Rh3Cd2In (P4/mmm) by HSE06 -> incompressibility 156 GPa
Ti2V2C3 (R3m) by r²SCAN -> density of electronic states g(E) within roughly 0.2 eV on either side of the Fermi level 0.419 states/eV per atom
Mo2CrTiN4 (P-3m1) by HSE12s -> volume 9 Å³ per atom
Al6N3As2P (Cm) by r²SCAN -> mass density 3.487 g cm⁻³, average nearest-neighbor distance ⟨d_NN⟩ 2.030 angstrom, unit cell dimension a 11.69 angstrom, lattice parameter b 3.503 angstrom, lattice constant c 9.841 angstrom, conventional unit cell angle β 114.6 °
Rh3Ni2Cu (P3m1) by MGGAC -> net magnetic moment μ 0.6 μ_B/atom
HfCuIr2Co2Al2 (P-4m2) by r²SCAN -> unit cell dimension a 4.219 angstrom, lattice constant c 6.005 angstrom, mass density 12.40 g cm⁻³, average nearest-neighbor distance ⟨d_NN⟩ 2.567 angstrom, shortest Ir–neighbor distance in the first coordination shell 2.555 angstrom, longest Ir–X distance (X = first-shell neighbor) 3.140 angstrom
Eu6Ag16C (Im-3m) by PBE+U -> net magnetic moment μ 1.9 μ_B/atom
NaAu3MnTe4 (P-43m), lattice fixed to that of NaAu3TiTe4 by r²SCAN -> net magnetic moment μ 0.4 μ_B/atom
W4Mn3 (R-3m) by HSE06 -> net magnetic moment μ 1.5 μ_B/atom
Ag2AsPO6 (C2/m) by HSE06 -> ΔE_f -1.3 eV atom⁻¹
TlSe-type InGaSe2 (I4/mcm) by PET-OMat-S (machine-learned potential) -> volume 27 Å³ per atom
SrTlO6I (P312) by optB88-vdW -> incompressibility 77 GPa
C4H9NO4Se (Pc) by r2SCAN+D3(BJ) -> volume 10 Å³ per atom
HfZrTi2Pd4Cu4Ga4 (I-42m), at a pressure of 5 GPa by r²SCAN -> unit cell dimension a 6.048 angstrom, lattice constant c 12.64 angstrom, mass density 9.515 g cm⁻³, average nearest-neighbor distance ⟨d_NN⟩ 2.625 angstrom, shortest Hf–neighbor distance in the first coordination shell 2.686 angstrom, longest Hf–X distance (X = first-shell neighbor) 3.182 angstrom
In3Al2Sb2As3 (Imm2), +2% equibiaxial strain in (010) by N12 -> volume 29 Å³ per atom
barium titanium selenide (BaTiSe3) (I4/mcm) by PET-MAD-S 1.6 (machine-learned potential) -> volume 26 Å³ per atom
AuAgSi4P4 (P2/c) by PBEsol -> average first-shell bond length around the Si site 2.279 angstrom
Y4RuNi3 (I4/mmm), +1.5% (001) biaxial strain, out-of-plane dimension fixed by r²SCAN -> average nearest-neighbor distance ⟨d_NN⟩ 2.942 angstrom, shortest Ni–neighbor distance in the first coordination shell 2.934 angstrom, longest Ni–X distance (X = first-shell neighbor) 2.970 angstrom
Rb2LaYTe4 (P2/m) by MS1 -> calculated bandgap energy 1.9 eV
La3Y5ScGa6 (F222) by SG4 (remark: doubtful: it includes the strain energy of another functional's geometry) -> ΔE_f -0.5 eV atom⁻¹
Ba2Ag4InSi3 (P-4m2) by MS-B86bl -> density of electronic states g(E) within roughly 0.2 eV on either side of the Fermi level 0.466 states/eV per atom
CaYPd4Si2P2 (P4mm), [110] axis strained uniaxially by +3% by PET-OMat-S (machine-learned potential) -> E_strain 3.344 meV/atom, uniaxial stress σ (positive in tension) 1.979 GPa
Sc4Sb3Se (Cmmm) by vdW-DF3-opt2 -> density of electronic states g(E) within roughly 0.2 eV on either side of the Fermi level 0.327 states/eV per atom
Ta2Se5 (Pmmn) by mBEEF (remark: doubtful: it includes the strain energy of another functional's geometry) -> ΔE_f -0.5 eV atom⁻¹
Cs2CdClI3 (Immm) by rSCAN (remark: doubtful) -> hole eff. mass (directional harmonic avg.) 2.260 m_e
D0a NbNi3, [100] axis strained uniaxially by -1% by PBEsol -> volume 12 Å³ per atom [measured: unstrained NbNi3 (Pmmn): volume = 12.44 Å³/atom (diffraction)]
CsMg4N2As (P4/mmm) by r²SCAN -> median energy of optical excitations 4.892 eV
Ti6Nb3FeIr2 (Cmmm) by r²SCAN -> density of electronic states g(E) within roughly 0.4 eV on either side of the Fermi level 0.855 states/eV per atom, spin polarization ratio near the Fermi energy 5.33 %, maximum site-projected spin moment 1.625 μ_B
Sn3Cl4Br2 (P-3m1) by SCAN+rVV10 -> volume 31 Å³ per atom
LiTiRhPb (F-43m) by PBEsol -> Hill shear modulus 47.57 GPa, Young's modulus E in the Hill approximation 127.1 GPa, elastic tensor component C11 169.6 GPa, elastic tensor component C12 108.5 GPa, elastic tensor component C44 64.03 GPa
MgZnO2 (P3m1) by SevenNet-0 (machine-learned potential) -> volume 12 Å³ per atom
In6P4AsSb (P3m1), -2% equibiaxial strain in (0001) by PBEsol+D3(BJ) -> calculated bandgap energy 0.0 eV